DFT (r2SCAN) run on Ba2TaRuO6 (space group P4/mmm), -1% [100] uniaxial strain finished: DOS within ~0.2 eV of EF = 0.200 states/eV per atom, spin polarization P close to the Fermi level = -79.35 %, largest atomic spin magnetic moment = 0.804 μ_B, strain-induced change in total energy = 1.306 meV atom⁻¹, uniaxial tensile stress (negative in compression) = -2.973 GPa
SevenNet-l3i5 (machine-learned potential) run on Zr3Mo2CrN6 (space group P3m1) (remark: not the ground state) finished: formation enthalpy = -0.82 eV/atom
GW (G0W0@PBE) run on wurtzite MgTe (space group P63mc) finished: theoretical Eg^dir = 3.721 eV; vs experiment: band gap 3.49 eV (β, wurtzite, direct)
WC run on PtPdSnSi (space group Pmc21) finished: DOS within ~0.2 eV of EF = 0.244 states/eV per atom
HSE06@PBE run on Cd2ZnTe3 (space group P3m1), under biaxial strain of -3.6% in the (0001) plane finished: theoretical Eg^dir = 1.232 eV
HSE06@PBE run on SiZr2GeO8 (space group Pmm2) finished: theoretical energy band gap = 3.21 eV
DFT (r2SCAN) run on PbZrO3 (space group Amm2), under biaxial strain of +0.8% in the (001) plane finished: longest Zr bond length in the first coordination shell = 2.215 Å, lattice strain Δd/d0 of the (001) planes = -0.730 %
r2SCAN+D3(BJ) run on Zn2PF (space group P-6m2) (remark: doubtful) finished: DOS within ~0.2 eV of EF = 0.044 states/eV per atom
WC run on ordered AlP0.25As0.75 (space group Amm2) finished: theoretical Eg^dir = 1.320 eV
LDA+U run on Ba2TiSnO6 (space group P4/mmm) (remark: doubtful) finished: hole effective mass (harmonic mean over directions) = 1.382 m₀
PET-OMAD-S (machine-learned potential) run on InAuAl2P4 (space group Pmm2) finished: volume per atom = 21.6 Å3/atom
DFT-PBE run on YGa2N3 (space group P-3m1) finished: density ρ = 6.552 g/cm3, average nearest-neighbour interatomic distance = 2.226 Å, unit cell dimension a = 3.218 Å, c lattice constant = 7.642 Å, average of the 6 shortest interatomic distances from the Ga site = 2.210 Å
DFT-PBEsol run on Sn3Ge3N8 (space group Pm), +3% biaxial strain in the (001) plane finished: unit cell dimension a = 8.516 Å, unit-cell parameter b = 3.339 Å, c lattice constant = 8.356 Å, density ρ = 5.534 g/cm3, average nearest-neighbour interatomic distance = 1.904 Å, distance from tin to the closest atom in its first coordination shell = 1.998 Å
PET-MAD-S 1.6 (machine-learned potential) run on Pb2SSe (space group Pmm2) finished: formation enthalpy = -0.69 eV/atom
PET-OMat-S (machine-learned potential) run on CdGeP2 (space group R3m), under biaxial strain of +3% in the (0001) plane finished: volume per atom = 24.9 Å3/atom; vs experiment: unstrained CdGeP2 (I-42d): volume 22.15 Å³/atom (diffraction)
PET-MAD-S 1.6 (machine-learned potential) run on Ga2AlAs3 (space group P3m1), under biaxial strain of +2.4% in the (0001) plane finished: volume per atom = 23.8 Å3/atom
DFT-PBEsol run on AgCu5Pb2 (space group Amm2) finished: DOS within ~0.2 eV of EF = 0.285 states/eV per atom
PET-OMat-S (machine-learned potential) run on Re3B (space group Cmcm), -0.8% [100] uniaxial strain finished: strain-induced change in total energy = 0.846 meV atom⁻¹, uniaxial tensile stress (negative in compression) = -2.719 GPa
DFT-PBEsol run on LiScVS4 (space group P2/m), lattice fixed to that of LiScNbS4 finished: average nearest-neighbour interatomic distance = 2.440 Å, average of the 6 shortest interatomic distances from the V site = 2.396 Å
DFT (r2SCAN) run on TaNb2AsO10 (space group Pm), under an applied pressure of 4 GPa finished: unit cell dimension a = 3.863 Å, unit-cell parameter b = 3.738 Å, c lattice constant = 12.60 Å, density ρ = 5.494 g/cm3, average nearest-neighbour interatomic distance = 1.827 Å, distance from tantalum to the closest atom in its first coordination shell = 1.867 Å
MACE-MPA-0 (machine-learned potential) run on cubic perovskite KPbCl3 finished: volume per atom = 37.1 Å3/atom
GFN1-xTB (tight binding) run on B3 AgCl finished: B0 = 41 GPa; vs experiment: AgCl (rock salt, Fm-3m): bulk modulus 44.03 GPa (single crystal, 300 K, adiabatic, ultrasonic pulse)
DFT (r2SCAN) run on ScLuAl2O6 (space group P21/c), under an applied pressure of 6 GPa finished: longest Al bond length in the first coordination shell = 1.861 Å, volumetric strain = -3.802 %
MACE-MPA-0 (machine-learned potential) run on KNaGa2Te4 (space group I422), +1% [110] uniaxial strain (remark: without LO-TO splitting) finished: highest phonon wavenumber at q = 0 (without LO–TO splitting) = 207 1/cm